Computed values

DFT-PBEsol run on Mo1 Na1 O1 S1 (R3m, No. 160) finished: V/N = 13 A^3/atom
DFT (r2SCAN) run on Ge1 O6 Si2 (C2, No. 5) finished: V/N = 13 A^3/atom
PET-MAD-S 1.6 (machine-learned potential) run on Ge1 O2 (P6₃/mmc, No. 194) finished: V/N = 21 A^3/atom [observed: Ge1 O2 (P42/mnm): volume = 9.26 Å³/atom (diffraction)]
WC run on Ba1 O6 Pb1 Sn1 Zr1 (F4̄3m, No. 216) finished: V/N = 14 A^3/atom
MACE-MPA-0 (machine-learned potential) run on BaSr2Zr2SnO9 (Cmmm) finished: V/N = 15 A^3/atom
DFT-PBE run on Ir1 Se1 Te1 (Cm, No. 8) finished: V/N = 22 A^3/atom
DFT-PBE run on B20 RuGe (P2₁3, No. 198) finished: V/N = 15 A^3/atom
DFT-PBEsol run on B2 Fe1 Ni1 (Pmn2₁, No. 31) finished: V/N = 8 A^3/atom
RPBE+D3 run on Ca2 O1 Se1 (P4/mmm, No. 123) finished: V/N = 21 A^3/atom
DFT-PBEsol run on MnAuZn2 (P4/mmm) finished: V/N = 14 A^3/atom
DFT-PBE run on Al1 B2 Ga1 N4 (Amm2, No. 38) finished: V/N = 9 A^3/atom
DFT (r2SCAN) run on As1 Ga3 O12 P2 (C2, No. 5) finished: V/N = 13 A^3/atom